Calculated properties

| Crystal | Symmetry | System | Functional | Cell volume per atom [Å³ per atom] | experiment |
|---|---|---|---|---|---|
| 4H-Ge | P6_3/mmc | +2% axial strain in the [0001] direction | SOGGA | 22.8 | unstrained Ge (Fd-3m): volume = 22.64 Å³/atom (298 K, diffraction) |
| BaAl2TiO6 | P2_1/c | P = 2.5 GPa | PBEsol | 12.3 | - |
| CdGeTeO6 | P312 | - | SevenNet-l3i5 (machine-learned potential) | 12.6 | - |
| YNbN2 | P6_3/mmc | - | MACE-MPA-0 (machine-learned potential) | 12.2 | - |
| MgHfNi4 | F-43m | - | PET-MAD-S 1.6 (machine-learned potential) | 12.9 | - |
| PbGeTe6 | P4/mmm | - | PBEsol | 30.4 | - |
| Mn3CoFe6Ni6 | I4mm | +3% uniaxial strain along [001] | PBEsol | 11.1 | - |
| TiCoCu | I4mm | at 7.5 GPa | PBEsol | 11.8 | - |
| In2Ga4Te5Se | Cm | +3% (010) biaxial strain | HSE06+D3 | 33.3 | - |
| ScZr5 | Cm | P = 0.5 GPa | HSE06 | 23.5 | - |
| Cd4MgHgSe4Te2 | Pmm2 | P = 3 GPa | r2SCAN | 28.9 | - |
| Co3AuSn6 | R-3m | - | r²SCAN+rVV10 | 19.1 | - |
| V2RhPt | Cmmm | - | r2SCAN | 13.7 | - |
| Mg3Zn4S5Se2 | R3m | - | PBEsol | 21.5 | - |
| WReS2Te2 | Cm | P = 4 GPa | BEEF-vdW | 20.8 | - |
| Ag8Al | I4/mmm | - | r²SCAN+SOC | 17.0 | - |